Simulation summary

1. V4Mo3Sn (space group Im-3m, #229): GGA-PBE average volume per atom 15.1 A^3/atom
2. BaBi2 (space group P21/m): r²SCAN+rVV10 average volume per atom 37.4 A^3/atom
3. Th2Ni3S2 (space group Cmcm, #63): r²SCAN average volume per atom 18.8 A^3/atom
4. FeBrCl2 (space group C2/m, #12): r²SCAN+U+rVV10 average volume per atom 24.6 A^3/atom
5. PTeO4F (space group P4/n): r²SCAN+D4 average volume per atom 13.9 A^3/atom
6. TaV3B4 (space group Pmm2, #25): GGA-PBE average volume per atom 9.7 A^3/atom
7. AgAuF7 (space group Imma, #74): GGA-PBE average volume per atom 18.5 A^3/atom
8. Y2MoO6 (space group C2/m, #12): r²SCAN average volume per atom 13.0 A^3/atom [expt.: Y2MoO6 (C2/c): volume 12.70 Å³/atom (diffraction)]